First-principles data

Crystal; Symmetry; System; experiment; Method; Result
M'-type TaYO4; -; Mn on the Ta site (MnTa), on 1 of 4 sublattice sites; TaYO4 (P2/c): optical gap = 5.1 eV (at an unstated temperature, from absorption and luminescence, on a powder); GW (G0W0@r2SCAN); "theoretical maximum gap around the Fermi energy 2.104 eV; theoretical occupied-unoccupied gap 2.104 eV"
AuMg2BaSi; I4mm; (100) facet, film 6.8 angstroms in thickness; -; DFT (PBEsol); work function Φ 3.5 eV
Cu8Ca4SiGeAs6; I-42m; -; -; hybrid DFT (HSE06); enthalpy of formation -0.6 eV/atom
BiGaNi5; P4/mmm; neutral antisite Bi on the Ni sublattice (BiNi) (12-fold site), relative to the pure elements, supercell of 28 atoms; -; r2SCAN+rVV10; energy of formation 3.5 eV